r2SCAN+SOC predicts that the (10-11) facet of trigonal Mo2Al (P-3m1) (4.4 Å film) has a computed E_gap of 0.00 eV. r2SCAN meta-GGA predicts that orthorhombic MgLa3Al (Cmcm) has a computed E_gap of 0.00 eV. HSE06 hybrid DFT predicts that the (1 0 0) facet of monoclinic MnBiS2Br (C2/m) (18.7 Å film) (remark: not the ground state) has a computed E_gap of 1.26 eV. HSE06 hybrid DFT predicts that the (010) surface of YScTe3 (P21/m) (4.2 Å film) has a computed E_gap of 2.07 eV. In the lab, bulk Sr2Cu2ZnO2Se2 (I4/mmm) shows a band gap of 2.2 eV. r2SCAN+D3(BJ)-ATM predicts that the (100) surface of Sr2Cu2ZnO2Se2 (I4/mmm) (8.1 Å film) has a computed E_gap of 0.74 eV. HSE06 hybrid DFT gives the (10-10) facet of hexagonal Rh3Sn (P6_3/mmc) (4.8 Å film) a computed E_gap of 0.00 eV. HSE06 hybrid DFT predicts that the (0 1 0) facet of monoclinic InAl4PAs4 (Cm) (8.1 Å film) has a computed E_gap of 1.87 eV. HSE06+D3 gives a nanosheet of rhombohedral cadmium bromide (CdBr2) (R-3m) (1 layer) a computed E_gap of 4.55 eV. sX-LDA gives trigonal Ti6Al2O (P-3m1) a computed E_gap of 0.00 eV. rMS-RPBEl predicts that HfIrAl2 (Cmcm) has a computed E_gap of 0.00 eV. HSE06 hybrid DFT predicts that the (010) surface of Au3Cu2In (Cmmm) (6.5 Å film) has a computed E_gap of 0.00 eV. BEEF-vdW predicts that tetragonal CaYSe2F (P4/nmm) (remark: doubtful: the gap is so narrow that the bands may be crossed or inverted) has a computed E_gap of 0.04 eV. GGA-PBEsol predicts that the (010) surface of Ga4AlP4Sb (Cm) (7.9 Å film) has a computed E_gap of 0.99 eV. BEEF-vdW predicts that the (1 0 1) facet of tetragonal Ba3Ca4 (I4/mmm) (9.2 Å film) has a computed E_gap of 0.00 eV. HSE06 hybrid DFT predicts that the (1 1 0) facet of tetragonal Co2ZnGe (P4/mmm) (8.0 Å film) has a computed E_gap of 0.00 eV. MGGAC gives rhombohedral InNiO3 (R3c) a computed E_gap of 0.00 eV. HSE06 hybrid DFT predicts that orthorhombic Pd2AuCu2 (Cmcm) has a computed E_gap of 0.00 eV. vdW-DF-cx predicts that a slab model of the (001) surface of Au4Cu2Zn3 (about 12 Å thick (on the ordered crystal's own axes)) has a computed E_gap of 0.00 eV. HSE06 hybrid DFT gives the (11-20) facet of trigonal SrYZn2Ga2 (P-3m1) (6.7 Å film) a computed E_gap of 0.00 eV. HSE12 gives a slab model of the (010) surface of MgSiPAs (about 8 Å thick ({110} on the underlying tetragonal axes)) a computed E_gap of 1.80 eV. HISS gives the (010) surface of Hg3S2Se (Cc) (6.3 Å film) a computed E_gap of 1.94 eV. HSEsol gives the (100) surface of AmOCl (P4/nmm) (5.9 Å film) (remark: doubtful) a computed E_gap of 2.00 eV. In experiments on YVO3 (Pnma), the optical gap is 1.6 eV (at a low temperature, by spectroscopic ellipsometry, on a single crystal). PBEsol+DMFT gives the (0 0 1) facet of orthorhombic YVO3 (5.2 Å film) a computed E_gap of 1.02 eV. HSE06 hybrid DFT gives the (0 1 0) facet of monoclinic BaZnP (C2/m) (12.5 Å film) a computed E_gap of 0.39 eV.